DFT results

When β-Fe<sub>2</sub>PO<sub>5</sub> (biaxially strained by +2% in the (001) plane, cell otherwise fixed) is calculated with PBEsol, the density of states within about 0.4 eV of the Fermi level is 0.314 states/eV per atom, the largest spin moment on one atom is 3.730 μB, the energy relative to the unstrained cell is 10.89 meV/atom and the mean in-plane stress, positive in tension is 7.960 GPa. Measurements on unstrained Fe2PO5 (Pnma) find an ordered moment of 4.22 μB (for Fe, the larger of two iron sites, at 12.1 K).
We ran LDA on molybdenum indium sulfide (Mo<sub>3</sub>InS<sub>3</sub>) in P6<sub>3</sub>/m, no. 176 and found that its volume is 18 Å³/atom.
We ran PET-OMAD-S+D3(BJ) (machine-learned potential) on CdBrI in P-4m2, no. 115 and found that its elastic constant C44 is 9.36 GPa.
When zirconium titanium molybdenum nitride (Zr<sub>2</sub>TiMoN<sub>4</sub>) in I-4m2, no. 119 (biaxially strained by +2% in the (001) plane, cell otherwise fixed) is calculated with LDA, the density of states within about 0.2 eV of the Fermi level is 0.593 states/eV per atom.
We ran PBEsol on ordered Sc<sub>0.5</sub>In<sub>0.5</sub>N in R-3m, no. 166 ((0001)-plane biaxial strain: -0.5%) and found that its energy relative to the unstrained cell is 0.824 meV/atom and its mean in-plane stress, positive in tension is -2.249 GPa.
We ran PBE on lithium niobium selenide (LiNbSe<sub>3</sub>) in C2/c, no. 15 (remark: doubtful: it includes the strain energy of another functional's geometry) and found that its formation energy is -0.8 eV/atom.
We ran r²SCAN+D3(BJ) on WNb<sub>3</sub>Se<sub>7</sub>Te in P3m1, no. 156 and found that its lattice constant a is 3.441 Å, its lattice constant c is 26.13 Å, its density is 7.084 g/cm³, its mean distance to the nearest neighbour is 2.596 Å, its shortest distance from Nb to its first shell of neighbours is 2.566 Å and its longest distance from Nb to its first shell of neighbours is 2.782 Å.
When CsCl-type LiHg in Pm-3m (+0.75% uniaxial strain along [110]) is calculated with PBEsol, the volume is 18 Å³/atom. Experimentally, unstrained LiHg (Pm-3m) has a volume of 17.76 Å³/atom (diffraction).
When scandium yttrium aluminum nitride (ScY<sub>2</sub>Al<sub>2</sub>N<sub>5</sub>) in R3m, no. 160 is calculated with PBE, the calculated smallest direct gap is 2.499 eV.
We ran LDA on K<sub>4</sub>PI in R-3m, no. 166 (remark: doubtful: differences from other cells or methods may come from unequal k-meshes, smearings or other settings) and found that its bulk modulus is 15 GPa.
When pyrite-type RuS<sub>2</sub> (cell parameters taken from NiS<sub>2</sub>) is calculated with PBEsol, the mean distance to the nearest neighbour is 2.219 Å and the mean distance from the Ru site to its 6 nearest neighbours is 2.311 Å.
When ordered Mg<sub>0.5</sub>Zn<sub>0.5</sub>O in Cm, no. 8 ((001)-plane biaxial strain: +0.75%) is calculated with LDA, the volume is 12 Å³/atom.
We ran PBEsol on ordered Ga<sub>0.75</sub>Al<sub>0.25</sub>P in P3m1, no. 156 (under uniaxial strain of -2% in the [0001] direction) and found that its calculated band gap is 1.3 eV.
We ran revPBE on GeSi<sub>6</sub>C<sub>7</sub> in R3m, no. 160 and found that its hole mass (harmonic mean over directions) is 0.627 m_e.
When β-quartz SiO<sub>2</sub> ((0001)-plane biaxial strain: +3%) is calculated with PBE, the strain normal to the (0001) plane is -3.677 %.
When Ba3HfTi2O9 in P4mm (-3% uniaxial strain along [001]) is calculated with PBE, the mean transverse strain is 0.769 %.
We ran PET-MAD-S 1.6 (machine-learned potential) on the Ni-Ag-Sn compound Ni<sub>2</sub>AgSn in Fm-3m, no. 225 (under uniaxial strain of +3% in the [111] direction) and found that its volume is 15 Å³/atom.
When GeTaCSn in Pmm2, no. 25 is calculated with r2SCAN, the density of states within about 0.2 eV of the Fermi level is 0.487 states/eV per atom and the mean Fermi velocity is 4.732 10⁵ m/s.
When Ni3S2 in R32 (+1.5% biaxial strain in the (0001) plane) is calculated with MACE-MPA-0 (machine-learned potential) (remark: without LO-TO splitting), the highest zone-center phonon is 263 cm-1. Measurements on unstrained Ni3S2 (R32) find a highest zone-centre phonon of 351 cm⁻¹ (Raman).
When ordered W<sub>0.75</sub>Mo<sub>0.25</sub>O<sub>3</sub> in P4mm, no. 99 ((001)-plane biaxial strain: -1%) is calculated with PBEsol, the volume is 14 Å³/atom.
We ran PBE on CaMn2As2 in P-3m1 (+1% biaxial strain in the (0001) plane) and found that its largest spin moment on one atom is 3.675 μB, its energy relative to the unstrained cell is 1.221 meV/atom and its mean in-plane stress, positive in tension is 1.101 GPa.
We ran MACE-MPA-0+D3(BJ) (machine-learned potential) on magnesium cadmium mercury telluride (MgCd<sub>2</sub>HgTe<sub>4</sub>) in Cm, no. 8 and found that its bulk modulus is 39 GPa.
When TiSi<sub>2</sub>O<sub>6</sub> in C222, no. 21 is calculated with PBE0, the calculated band gap is 6.8 eV.
When Cs2Sn2Cl3Br3 in P-4m2 is calculated with MACE-MPA-0 (machine-learned potential), the volume is 38 Å³/atom.